## tetragonal LaVO4 in I4_1/amd
r2SCAN meta-GGA results
volume per atom: 15.2 Å^3/atom
expt.: LaVO4 (P21/c): volume 13.90 Å³/atom (293 K, diffraction)

## rock salt ScP
r2SCAN meta-GGA results
D_calc: 3.35 g/cm^3
signed distance to the hull of all other phases (positive above): -267 meV per atom
cohesive energy Ec: 5.40 eV per atom
DOS at EF: 0.10 per eV per atom
expt.: density 3.28 g/cm³ (X-ray), cohesive energy 1062 kJ/mol (heats of formation)

## ordered Ba0.5Sr0.5Te2 in I422
GGA-PBEsol results
calculated band gap: 0.20 eV

## Se1 Tl2 in I422
r²SCAN+rVV10 results
total magnetic moment per atom: 0.00 Bohr magnetons per atom

## Be11 Gd2 Ir6 in R-3m
r2SCAN meta-GGA results
total magnetic moment per atom: 0.74 Bohr magnetons per atom

## Ag1 K1 O1 in I4/mmm
HSE06 hybrid DFT results
calculated min. direct gap: 2.89 eV
D_calc: 3.99 g/cm^3
signed distance to the hull of all other phases (positive above): -83 meV per atom
expt.: Ag1 K1 O1 (tetragonal, I-4): density 4.01 g/cm³ (directly measured density)

## B4 Ni4 Tm1 in P4_2/n
GGA-PBE results
bulk modulus: 194 GPa

## Ba5Mg2Th2O11 in I4/mmm
HSE06 hybrid DFT results
calculated min. direct gap: 3.75 eV

## Ba1 Mn2 P4 Sr1 in Amm2
r2SCAN meta-GGA results
volume per atom: 22.9 Å^3/atom

## LaEuScZrO6 in P21
r2SCAN meta-GGA results
D_calc: 6.42 g/cm^3
signed distance to the hull of all other phases (positive above): 3 meV per atom
cohesive energy Ec: 6.99 eV per atom

## Eu2 Sn1 in P6_3/mmc
r²SCAN+rVV10 results
volume per atom: 31.4 Å^3/atom

## C1 N2 Na2 in C2/m
HSE06 hybrid DFT results
calculated min. direct gap: 4.71 eV